Task: estimate the DFT-LDA result for Y$_4$AgGa intermetallic (space group P4/mmm).
Answer: density of states within about 0.2 eV of the Fermi level 1.243 states/eV per atom

Q: What does HSE give for the lanthanum niobium sulfide LaNbS$_4$ (space group C2/c)?
A: The calculated smallest direct gap is 1.052 eV.

Q: What does HSE give for the ruthenium hafnium germanide Ru$_2$HfGe$_2$ (space group I4/mmm) (in the Co$_2$HfGe$_2$ lattice)?
A: The density of states within about 0.2 eV of the Fermi level is 0.450 states/eV per atom.

Q: What does r²SCAN give for SnGe7C4 (space group P3m1) (+1% uniaxial strain along [11-20])?
A: The lattice constant a is 3.523 Å, the lattice constant c is 17.80 Å, the density is 5.823 g/cm³, the mean distance to the nearest neighbour is 2.088 Å, the shortest distance from Ge to its first shell of neighbours is 1.970 Å and the longest distance from Ge to its first shell of neighbours is 2.447 Å.

Task: estimate the GGA-PBEsol result for the indium aluminum nitride InAl$_3$N$_4$ (space group P3m1) (uniaxial strain ∥ [0001]: +2%) (remark: without LO-TO splitting).
Answer: highest zone-center phonon frequency 790 cm-1

Q: What does GGA-PBEsol give for the rubidium nickel selenide RbNiSe$_2$ (space group I$\bar{4}$m2)?
A: The formation energy is -0.51 eV/atom.

Q: What does rVV10 give for TaRh$_2$ intermetallic (space group Cmmm) (ε$_{biax}$ = +1.6% in the (001) plane, all other strains zero)?
A: The density of states within about 0.2 eV of the Fermi level is 0.495 states/eV per atom.

Task: estimate the HSE result for Ba2Te2SeS (space group P1) (remark: doubtful: it includes the strain energy of another functional's geometry).
Answer: energy of mixing from Ba2Se3S and Ba2Te3S in the P1 structure 12.44 meV/atom

Q: What does PET-MAD-S 1.6 (machine-learned potential) give for Ag$_3$Al$_5$ intermetallic (space group Pmm2)?
A: The volume is 16.3 Å³/atom.

Task: estimate the PET-OMat-S (machine-learned potential) result for the lanthanum palladium phosphide LaPdP (space group I4$_1$md) (remark: without LO-TO splitting).
Answer: highest zone-center phonon frequency 290 cm-1

Q: What does r2SCAN+D3(BJ) give for TiPt2S2Se4 (space group P3m1)?
A: The lattice constant a is 3.614 Å, the lattice constant c is 16.71 Å, the density is 7.186 g/cm³, the mean distance to the nearest neighbour is 2.472 Å, the shortest distance from Ti to its first shell of neighbours is 2.439 Å and the longest distance from Ti to its first shell of neighbours is 2.591 Å.

Q: What does HISS give for the lithium cadmium indium sulfide LiCd$_2$InS$_4$ (space group I$\bar{4}$2m)?
A: The bulk modulus is 51 GPa.

Task: estimate the PET-MAD-S 1.6+D3(BJ) (machine-learned potential) result for lead hafnate (space group R3m).
Answer: volume 14.2 Å³/atom
Measurements on PbHfO3 (Pbam) find a volume of 14.12 Å³/atom (diffraction).

Q: What does DFT-LDA give for Zr$_3$RuCd$_2$ intermetallic (space group P4/mmm) (in the Ti$_3$RuCd$_2$ lattice)?
A: The density of states within about 0.2 eV of the Fermi level is 0.740 states/eV per atom.

Task: estimate the r2SCAN+D3(BJ) result for the potassium gold copper sulfide K$_2$AuCuS$_2$ (space group C2/m).
Answer: calculated band gap 1.54 eV

Task: estimate the HSE result for L12 Fe3Pt (space group Pm-3m) (+1.2% biaxial strain in the (110) plane).
Answer: calculated band gap 0.00 eV

Task: estimate the HSE result for SnC$_3$Si$_6$ (space group Cm).
Answer: volume 15.0 Å³/atom

Q: What does RS-DDH give for the cesium aluminum sulfide CsAlS$_2$ (space group Ama2)?
A: The calculated band gap is 5.55 eV.

Q: What does r²SCAN give for Zr$_2$Zn intermetallic (space group I4/mmm)?
A: The resistivity times mean free path, ρλ (in the basal plane) is 10.48 10⁻¹⁶ Ω m² and the resistivity times mean free path, ρλ (along c) is 17.21 10⁻¹⁶ Ω m².

Q: What does r²SCAN give for the lutetium scandium silicide LuScSi (space group I4/mmm)?
A: The formation energy is -0.69 eV/atom.

Task: estimate the PBEsol+DMFT result for NiCuTe (space group F-43m).
Answer: largest lasting moment of a d shell in the paramagnet 0.073 μB, largest instantaneous moment of a d shell 0.928 μB and mass enhancement of the quasiparticles 1.206

Task: estimate the DFT-LDA result for TaNi$_4$Al$_5$ intermetallic (space group P4/mmm).
Answer: calculated band gap 0.00 eV

Task: estimate the r²SCAN result for B2 CoFe ((111) biaxial strain, ε = -1%).
Answer: volume 11.3 Å³/atom
When unstrained CoFe (Pm-3m) is measured, the volume is 11.66 Å³/atom (diffraction).

Q: What does MS-PBEl give for Pt$_3$Cd intermetallic (space group R$\bar{3}$m)?
A: The volume is 15.8 Å³/atom.